Computed values

1. In(311) [Fm-3m, #225], 9.7 Å thin film: r2SCAN+D4 specific surface energy 0.5 J m⁻² [experimental value: In (I4/mmm): mean surface energy = 0.63 J/m² (generally measured just below melting point)]
2. perovskite KMgF3 [Pm-3m], neutral F vacancy, 40-atom cell: GGA-PBEsol net μ_spin per cell 1 μ_B, largest local spin magnetic moment μ_spin 0.039 μ_B
3. Hg2PBr(11-20) [R3m, #160], 8.7 Å thin film: PET-OMat-S (machine-learned potential) specific surface energy 0.0 J m⁻²
4. rock-salt PbS(001), 8.8 Å thin film: GGA-PBEsol EA 3.6 eV [experimental value: PbS (Fm-3m): electron affinity = 4.6 eV (300 K)]
5. SnGe2Si3N8 [Pm, #6]: GGA-PBEsol (remark: doubtful) formation energy -0.5 eV/atom
6. PdCo3 [P-6m2, #187]: r2SCAN meta-GGA magnetic moment per atom 1.4 μ_B/atom
7. Hg3PbS4 [Pm-3m, #221]: GGA-PBE density of states N(E) averaged over approximately EF ± 0.4 eV 0.226 states/eV per atom
8. InGa5P6(010) [Cm, #8], 11.7 Å thin film: r2SCAN meta-GGA VBM depth below vacuum 5.6 eV
9. Li2ZnSiGeO6 [P2, #3]: MACE-MPA-0 (machine-learned potential) max. Γ phonon freq. (computed cell) 945.5 cm^-1, enthalpy of mixing ΔH_mix from the P2 end members Li2ZnGe2O6 and Li2ZnSi2O6 7.423 meV atom⁻¹
10. alpha-PbO, freestanding sheet, 2 monolayers: rev-vdW-DF2 computed direct band gap 2.172 eV [experimental value: bulk PbO (P4/nmm): smallest direct gap = 2.84 eV (300 K, optical absorption)]
11. HfIr3Rh3As4 [Amm2]: WC (remark: doubtful: it includes the strain energy of another functional's geometry) formation energy -0.4 eV/atom
12. theta-Al2O3(001), 22.0 Å thin film: HSE06@PBE computed energy gap 4.6 eV [experimental value: bulk Al2O3 (θ, C2/m): band gap = 7.4 eV]